Simulation summary

A (100)-oriented film of Cu2Sb (about 8 Å thick) was studied in LDA, where its work function equals 5.0 eV.

N substituting for O in MgO (space group I4/mmm) (under -1.2% of biaxial strain in the (001) plane, 1 in 16) was studied in GGA-PBE, where its substitution energy equals 6.0 eV.

Within r²SCAN, the (110) face of Pb7S6Se (space group C2/m, no. 12) (8.3 Å film) is found to have an average nearest-neighbour interatomic distance of 2.714 Å, a distance between the top and bottom atomic planes of the slab of 7.318 Å and a shortest interatomic contact of 2.628 Å.

The (11-20) face of CsLuS2 (space group P63/mmc, no. 194) (5.9 Å film) was studied in HSE06@PBE, where its calculated band gap Eg equals 2.9 eV.

CsCoCl3 (space group P63/mmc, no. 194) was studied in optB88-vdW, where its magnetic moment per atom equals 0.6 μB/atom.

The (10-10) face of PdAu (space group R-3m, no. 166) (4.9 Å film) was studied in GGA-PBEsol, where its surface formation energy equals 1.6 J m⁻².

Within MS2, a nanosheet of TiSnS2Se2 is found to have a calculated band gap Eg of 0.0 eV.

Within r²SCAN, a sheet of HfSeTe (space group P3m1) (1 layer) is found to have a work function of 4.8 eV.

Within LDA, a (001)-oriented film of Nb (about 10 Å thick, with Ag for the outermost Nb) is found to have a N(E) within ~0.2 eV of EF of 1.049 states/eV per atom.

Within PBE+D3(BJ), a (11-20)-oriented film of Al4C2Si (about 7 Å thick (on the ordered crystal's own axes), with Sn for the outermost Si) is found to have an ionisation energy of 4.1 eV.

The (110) face of orthorhombic tridymite (SiO2) (space group C2221, no. 20) (13.1 Å film) was studied in GGA-PBEsol, where its calculated band gap Eg equals 1.7 eV. Measurements on bulk SiO2 (quartz, P3121) find a band gap of 9.0 eV (approximate).

β-Y2Si2O7 (space group C2/m) was studied in GGA-PBE, where its cell length a equals 6.909 Å, its unit-cell edge length b equals 9.055 Å, its c-axis length equals 4.775 Å, its mass per unit volume equals 3.932 g/cm^3, its average nearest-neighbour interatomic distance equals 1.753 Å and its ∠(a, c) of the conventional cell equals 102.0 deg. As measured, it has a = 6.873, b = 8.97, c = 4.718 Å (298 K, on the paper's own axes) and a density of 4.02 g/cm³ (β, theoretical (X-ray) density).

Within HSE06@PBE, the (0001) face of corundum-type In2O3 (4.9 Å film) is found to have a calculated band gap Eg of 2.7 eV. As measured, bulk In2O3 (corundum type, R-3c) has a band gap of 3.0 eV (approximate).

Within GGA-PBE, a (100)-oriented film of AuAl (about 13 Å thick) is found to have a calculated band gap Eg of 0.0 eV.

Within r²SCAN, a neutral Si vacancy (site 1 of 4) in IrPt2PdSi4 (space group Pm, no. 6) (32-atom cell, from the pure elements) (remark: doubtful: it includes the strain energy of another functional's geometry) is found to have a defect formation enthalpy ΔHf of 1.6 eV.

Within r²SCAN, the (001) face of HfZr2N3 (space group I4/mmm, no. 139) (6.9 Å film) is found to have a work function of 1.9 eV.